Simulation summary

With GFN1-xTB (tight binding), we obtain for Ga₄AlAs₅ [Cm] (uniaxial strain ε = -1% along [010]) an energy relative to the unstrained cell of 0.566 meV/atom and a uniaxial stress, positive in tension of -0.785 GPa.

With DFT-PBE, we obtain for Zr4V4W3Re [C2/m] (-1% uniaxial strain along [100]) a lattice constant a of 9.092 Å, a lattice constant b of 5.326 Å, a lattice constant c of 9.140 Å, a density of 10.37 g/cm³, a mean distance to the nearest neighbour of 2.781 Å and a shortest distance from Re to its first shell of neighbours of 2.629 Å.

With DFT (r2SCAN), we obtain for Sr₂FeNbO₆ [P4/mmm] ((110) biaxial strain, ε∥ = +4.5%, ε⊥ = 0) a mean distance to the nearest neighbour of 2.157 Å, a shortest distance from Nb to its first shell of neighbours of 1.986 Å and a longest distance from Nb to its first shell of neighbours of 2.027 Å.

With DFT-PBE, we obtain for MgCdSn₂O₆ [R3] a lattice constant a of 5.455 Å, a lattice constant c of 14.65 Å, a density of 6.205 g/cm³, a mean distance to the nearest neighbour of 2.094 Å, a shortest distance from Cd to its first shell of neighbours of 2.232 Å and a longest distance from Cd to its first shell of neighbours of 2.516 Å.

With PBE+D3(BJ), we obtain for Ti₂VS₄Se₂ [P3m1] (-3% equibiaxial strain in (0001)) a net magnetic moment of 0.1 μB/atom.

Calculations on AgInSeS [I2₁2₁2₁] with LAK (remark: doubtful: it includes the strain energy of another functional's geometry) yield a formation energy of -0.7 eV/atom.

With SevenNet-l3i5+D3(BJ) (machine-learned potential), we obtain for MoSSe [P-6m2] (remark: without LO-TO splitting) a highest zone-center phonon frequency of 461 cm-1. Measurements on MoSSe (Janus 2H-type monolayer, P3m1) find a highest zone-centre phonon of 444 cm⁻¹ (monolayer, 10 K, Raman).

With DFT (r2SCAN), we obtain for PbHfS₃ [Pm-3m] (lattice parameters set to PbVS₃ values) a calculated band gap of 0.7 eV.

Calculations on Zr₂CN [P4/mmm] (uniaxial strain ε = -1.5% along [001]) with DFT (r2SCAN) yield a volume of 12 Å³/atom.

With DFT-PBE, we obtain for Al₃AsSb₂ [P3m1] (+1.5% equibiaxial strain in (11-20)) a lattice constant a of 4.333 Å, a lattice constant c of 10.67 Å, a density of 3.869 g/cm³, a mean distance to the nearest neighbour of 2.603 Å, a shortest distance from Sb to its first shell of neighbours of 2.667 Å and a longest distance from Sb to its first shell of neighbours of 2.722 Å.

With DFT (LDA), we obtain for GeSiCSn [Pmn2₁] (uniaxial strain ε = +2% along [001]) an energy relative to the unstrained cell of 3.055 meV/atom and a uniaxial stress, positive in tension of 2.821 GPa.

With GW (G0W0@PBE), we obtain for GeTi₃O₈ [P2/m] a calculated smallest direct gap of 3.102 eV.